First-principles data

hexagonal GaS, -0.75% uniaxial strain along [1-100]
functional: PBE+D3(BJ)
length of lattice vector a: 3.568 Å
unit-cell parameter c: 15.44 Å
ρ: 3.953 g/cc
mean nearest-neighbour distance: 2.334 Å
smallest first-neighbour distance of sulfur: 2.334 Å
longest S–neighbour distance in the first coordination sphere: 2.339 Å
observed: unstrained GaS (P63/mmc): density 3.86 g/cm³ (298 K); unstrained GaS (hexagonal, layered, P63/mmc): a = 3.59, c = 15.49 Å

WMo2S6 [P3m1], -2% uniaxial strain along [11-20]
functional: PBE+D3(BJ)
length of lattice vector a: 3.149 Å
unit-cell parameter c: 18.08 Å
ρ: 6.153 g/cc
mean nearest-neighbour distance: 2.391 Å
smallest first-neighbour distance of tungsten: 2.396 Å
longest W–neighbour distance in the first coordination sphere: 2.413 Å

Zr2GeSiO8 [I-4]
functional: DFT-PBE
length of lattice vector a: 4.844 Å
unit-cell parameter c: 10.66 Å
ρ: 5.459 g/cc
mean nearest-neighbour distance: 1.801 Å
smallest first-neighbour distance of silicon: 1.674 Å
longest Si–neighbour distance in the first coordination sphere: 1.674 Å

AlB2-type HfB2, +0.8% uniaxial strain along [0001]
functional: DFT-r2SCAN
length of lattice vector a: 3.129 Å
unit-cell parameter c: 3.505 Å
ρ: 11.18 g/cc
mean nearest-neighbour distance: 2.044 Å
smallest first-neighbour distance of hafnium: 2.517 Å
longest Hf–neighbour distance in the first coordination sphere: 2.517 Å
observed: unstrained HfB2 (P6/mmm): a = 3.142, c = 3.477 Å (powder, 300 K, X-ray diffraction), density 11.19 g/cm³

GaAlP2 [R3m], +3% uniaxial strain along [1-100]
functional: DFT-PBE
length of lattice vector a: 3.974 Å
unit-cell parameter c: 18.97 Å
ρ: 3.106 g/cc
mean nearest-neighbour distance: 2.386 Å
smallest first-neighbour distance of aluminum: 2.382 Å
longest Al–neighbour distance in the first coordination sphere: 2.413 Å

WMoGeSi3 [P4mm], +3.6% biaxial strain in the (001) plane
functional: DFT-PBE
length of lattice vector a: 3.371 Å
unit-cell parameter c: 15.77 Å
ρ: 8.092 g/cc
mean nearest-neighbour distance: 2.596 Å
smallest first-neighbour distance of silicon: 2.554 Å
longest Si–neighbour distance in the first coordination sphere: 2.764 Å

Cd4Zn4STe7 [Cm], +1% biaxial strain in the (100) plane
functional: DFT-PBE
length of lattice vector a: 19.26 Å
b lattice parameter: 4.499 Å
unit-cell parameter c: 15.05 Å
ρ: 5.358 g/cc
mean nearest-neighbour distance: 2.665 Å
smallest first-neighbour distance of zinc: 2.405 Å

Mg4S3Te [Pm], +2.25% uniaxial strain along [010]
functional: DFT-r2SCAN
length of lattice vector a: 9.636 Å
b lattice parameter: 4.268 Å
unit-cell parameter c: 9.816 Å
ρ: 2.646 g/cc
mean nearest-neighbour distance: 2.497 Å
smallest first-neighbour distance of sulfur: 2.439 Å

CaCu2ZrS4 [Pc]
functional: DFT-PBEsol
length of lattice vector a: 6.278 Å
b lattice parameter: 6.775 Å
unit-cell parameter c: 6.507 Å
ρ: 4.671 g/cc
mean nearest-neighbour distance: 2.352 Å
conventional-cell β: 96.61 degrees

Pb6S3Se2Te [P2/m], -3% uniaxial strain along [100]
functional: DFT-PBEsol
length of lattice vector a: 7.203 Å
b lattice parameter: 4.321 Å
unit-cell parameter c: 10.64 Å
ρ: 8.148 g/cc
mean nearest-neighbour distance: 2.989 Å
smallest first-neighbour distance of sulfur: 2.980 Å

WMo3Se8 [Pmm2], +2.25% uniaxial strain along [100]
functional: rev-vdW-DF2
length of lattice vector a: 3.377 Å
b lattice parameter: 12.98 Å
unit-cell parameter c: 5.692 Å
ρ: 7.342 g/cc
mean nearest-neighbour distance: 2.535 Å
smallest first-neighbour distance of molybdenum: 2.534 Å

wurtzite GaN [P63mc], -0.75% biaxial strain in the (0001) plane
functional: DFT-PBEsol
length of lattice vector a: 3.158 Å
unit-cell parameter c: 5.202 Å
ρ: 6.191 g/cc
mean nearest-neighbour distance: 1.936 Å
smallest first-neighbour distance of gallium: 1.936 Å
longest Ga–neighbour distance in the first coordination sphere: 1.949 Å
observed: unstrained GaN (P63mc): a = 3.189, c = 5.185 Å (300 K); unstrained GaN (hexagonal, P63mc): density 6.07 g/cm³

CsCl-type NiAl, -2% uniaxial strain along [111]
functional: DFT-PBE
length of lattice vector a: 2.881 Å
ρ: 5.954 g/cc
mean nearest-neighbour distance: 2.454 Å
smallest first-neighbour distance of aluminum: 2.454 Å
longest Al–neighbour distance in the first coordination sphere: 2.508 Å
average transverse strain: 0.406 %
observed: unstrained NiAl (B2, Pm-3m): a = 2.88 Å (kappa-iii precipitate in cast nickel-aluminium bronze); unstrained NiAl (Pm-3m): density 5.86 g/cm³

Cu2ZnSnS4 [I-4], -1.6% biaxial strain in the (001) plane
functional: DFT-PBEsol
length of lattice vector a: 5.296 Å
unit-cell parameter c: 10.99 Å
ρ: 4.735 g/cc
mean nearest-neighbour distance: 2.297 Å
smallest first-neighbour distance of copper: 2.270 Å
longest Cu–neighbour distance in the first coordination sphere: 2.272 Å
observed: unstrained Cu2ZnSnS4 (kesterite, I-4): density 4.56 g/cm³; unstrained Cu2ZnSnS4 (tetragonal, I-4): a = 5.434 Å

Mg6SnZnSe8 [C2/m], -1% biaxial strain in the (001) plane
functional: DFT-PBE
length of lattice vector a: 13.52 Å
b lattice parameter: 7.798 Å
unit-cell parameter c: 6.862 Å
ρ: 4.675 g/cc
mean nearest-neighbour distance: 2.735 Å
smallest first-neighbour distance of selenium: 2.702 Å

GaInAl2N4 [P4/mmm]
functional: DFT-PBEsol
length of lattice vector a: 3.040 Å
unit-cell parameter c: 8.532 Å
ρ: 6.203 g/cc
mean nearest-neighbour distance: 2.039 Å
smallest first-neighbour distance of nitrogen: 1.999 Å
longest N–neighbour distance in the first coordination sphere: 2.267 Å

NaCuZnO2 [I4mm], at 7.5 GPa
functional: DFT-PBEsol
length of lattice vector a: 3.085 Å
unit-cell parameter c: 11.83 Å
ρ: 5.426 g/cc
mean nearest-neighbour distance: 1.928 Å
mean distance d_avg of the 5 nearest atoms from the Cu site: 2.186 Å

CdBiO2Cl, freestanding sheet
functional: DFT-PBEsol
length of lattice vector a: 4.242 Å
b lattice parameter: 7.461 Å
mean nearest-neighbour distance: 2.218 Å
vertical distance between the top and bottom atoms: 5.955 Å

HfTaNb2C4 [Cmmm], at 1.5 GPa
functional: DFT-r2SCAN
length of lattice vector a: 6.372 Å
b lattice parameter: 9.015 Å
unit-cell parameter c: 3.182 Å
ρ: 10.78 g/cc
mean nearest-neighbour distance: 2.239 Å
smallest first-neighbour distance of niobium: 2.252 Å

Ba2BiTaO6 [P4/mmm]
functional: DFT-PBE
length of lattice vector a: 4.321 Å
unit-cell parameter c: 8.714 Å
ρ: 7.763 g/cc
mean nearest-neighbour distance: 2.273 Å

LaSb5O12 [R-3m], +2.4% biaxial strain in the (0001) plane
functional: DFT-PBEsol
length of lattice vector a: 7.496 Å
unit-cell parameter c: 16.25 Å
ρ: 5.921 g/cc
mean nearest-neighbour distance: 2.038 Å
smallest first-neighbour distance of oxygen: 1.985 Å
longest O–neighbour distance in the first coordination sphere: 2.023 Å
observed: unstrained LaSb5O12 (R-3m): a = 7.271, c = 16.467 Å (single crystal, 295 K, single-crystal XRD)

TiSiO4 [Cmmm], -1.5% biaxial strain in the (001) plane
functional: DFT (LDA)
length of lattice vector a: 6.101 Å
b lattice parameter: 6.148 Å
unit-cell parameter c: 2.796 Å
ρ: 4.432 g/cc
mean nearest-neighbour distance: 1.799 Å
smallest first-neighbour distance of silicon: 1.763 Å

In3GaSe2S2 [R3m]
functional: PBE+D3(BJ)
length of lattice vector a: 3.881 Å
unit-cell parameter c: 48.55 Å
ρ: 5.005 g/cc
mean nearest-neighbour distance: 2.556 Å
smallest first-neighbour distance of gallium: 2.438 Å
longest Ga–neighbour distance in the first coordination sphere: 2.626 Å

Au3Ag3Sn2 [P-6m2]
functional: DFT-PBEsol
length of lattice vector a: 5.968 Å
unit-cell parameter c: 4.773 Å
ρ: 12.99 g/cc
mean nearest-neighbour distance: 2.933 Å

Si2CGe [Cm], -1.2% uniaxial strain along [100]
functional: DFT-PBEsol
length of lattice vector a: 18.23 Å
b lattice parameter: 3.444 Å
unit-cell parameter c: 6.019 Å
ρ: 3.917 g/cc
mean nearest-neighbour distance: 2.013 Å
smallest first-neighbour distance of germanium: 2.264 Å

ZrSi3C2Ge2 [R3m]
functional: DFT-PBEsol
length of lattice vector a: 3.068 Å
unit-cell parameter c: 43.73 Å
ρ: 4.819 g/cc
mean nearest-neighbour distance: 2.143 Å
smallest first-neighbour distance of germanium: 2.486 Å
longest Ge–neighbour distance in the first coordination sphere: 2.673 Å

TiTa [Cmmm], +1% biaxial strain in the (001) plane
functional: DFT-PBEsol
length of lattice vector a: 3.261 Å
b lattice parameter: 4.638 Å
unit-cell parameter c: 4.533 Å
ρ: 11.09 g/cc
mean nearest-neighbour distance: 2.792 Å
smallest first-neighbour distance of titanium: 2.792 Å

PBr3 [P63], +1% biaxial strain in the (0001) plane
functional: r²SCAN+D3(BJ)
length of lattice vector a: 6.714 Å
unit-cell parameter c: 6.890 Å
ρ: 3.342 g/cc
mean nearest-neighbour distance: 2.238 Å
smallest first-neighbour distance of bromine: 2.238 Å
longest Br–neighbour distance in the first coordination sphere: 2.238 Å
observed: unstrained PBr3 (Pnma): density 3.47 g/cm³ (from unit cell)

H2MnO2 [C2/m], +1% uniaxial strain along [100]
functional: rev-vdW-DF2
length of lattice vector a: 5.779 Å
b lattice parameter: 3.305 Å
unit-cell parameter c: 4.614 Å
ρ: 3.352 g/cc
mean nearest-neighbour distance: 1.222 Å
smallest first-neighbour distance of hydrogen: 0.980 Å
observed: unstrained H2MnO2 (trigonal, P-3m1): density 3258 kg/m³ (286 K)

Ta2WS6 [Cm], +2.25% biaxial strain in the (001) plane
functional: PBE+D3(BJ)
length of lattice vector a: 5.768 Å
b lattice parameter: 9.991 Å
unit-cell parameter c: 6.189 Å
ρ: 7.231 g/cc
mean nearest-neighbour distance: 2.443 Å
smallest first-neighbour distance of tungsten: 2.432 Å

Rb2MnF6 [Fm-3m], +1.6% biaxial strain in the (111) plane
functional: DFT-PBEsol
length of lattice vector a: 8.517 Å
ρ: 3.656 g/cc
mean nearest-neighbour distance: 2.082 Å
smallest first-neighbour distance of manganese: 1.822 Å
longest Mn–neighbour distance in the first coordination sphere: 1.822 Å
out-of-plane strain normal to (111): -1.333 %
observed: unstrained Rb2MnF6 (Fm-3m): a = 8.43 Å (diffraction); unstrained Rb2MnF6 (cubic, K2PtCl6 type, Fm-3m): density 3.73 g/cm³ (X-ray density)

K2TaCl6 [Fm-3m]
functional: DFT-PBEsol
length of lattice vector a: 9.781 Å
ρ: 3.349 g/cc
mean nearest-neighbour distance: 2.627 Å
smallest first-neighbour distance of tantalum: 2.390 Å
longest Ta–neighbour distance in the first coordination sphere: 2.390 Å
observed: a = 9.979 Å (cubic K2PtCl6-type, 300 K, powder XRD); K2TaCl6 (phase not stated): density 3.017 g/cm³